Computed values

| Crystal | Symmetry | Case | Method | Remark | Magnetization M [μB per atom] | experiment |
|---|---|---|---|---|---|---|
| Ti2CoCu | P4/mmm | +1% biaxial strain in the (100) plane, other dimensions held | DFT-PBEsol | doubtful | 0.08 | - |
| MgEr | Pm-3m | - | PBEsol+U | - | 1.59 | - |
| Sn$_2$VS$_2$Se$_4$ | Cm | +2.25% biaxial strain parallel to (001), zero out-of-plane strain | PBE+D3(BJ) | - | 0.11 | - |
| Rh-Co-Pt compound RhCoPt$_2$ | C2/m | uniaxially strained by -1% along [001] | DFT-PBEsol | - | 0.73 | - |
| Fe$_4$Se$_3$Te | Pmm2 | +2% (001) biaxial strain | AM05 | - | 1.01 | - |
| L10 FePt | P4/mmm | -0.8% biaxial strain in the (001) plane | DFT-PBE | - | 1.62 | unstrained FePt (P4/mmm): net moment = 1.7 μB/atom |
| V-Mn-Sn compound V$_3$Mn$_3$Sn$_2$ | Amm2 | +1.6% biaxial strain parallel to (001), zero out-of-plane strain | DFT-PBEsol | - | 0.39 | - |
| CrAsSe$_4$ | - | 2D slab, ε$_{biax}$ = -1.5% in plane | DFT-PBEsol | - | 0.34 | - |
| Fe$_2$GeO | Cmmm | - | PBE+U | doubtful: it relaxed to a cell whose proportions differ from the given one's by over 8% | 1.83 | - |
| Fe-Co compound Fe$_9$Co$_7$ | Pm-3m | uniaxially strained by -2.4% along [110] | DFT-PBE | - | 2.29 | - |
| ZrCr$_2$CN$_2$ | I4mm | -1.2% (001) biaxial strain | DFT-PBEsol | - | 0.56 | - |
| Gd$_7$Fe$_4$InGe$_{12}$ (gadolinium iron indium germanide) | P4/m | - | PBE+U | - | 1.89 | - |
| SrRuO$_3$ (strontium ruthenium oxide) | I4/mcm | +1% (001) biaxial strain | DFT-PBE | - | 0.37 | unstrained SrRuO3 (orthorhombic perovskite, Pnma): saturation moment per atom = 0.28 μB |
| Ni$_3$MgSi$_2$O$_8$ | P-3m1 | - | PBE+U | - | 0.00 | - |
| LiCrS$_2$ (lithium chromium sulfide) | C2/m | uniaxially strained by -0.5% along [001] | DFT-PBEsol | - | 0.00 | - |
| BiPrTe$_2$Cl$_2$ | P4mm | - | DFT-HSE06 | - | 0.33 | - |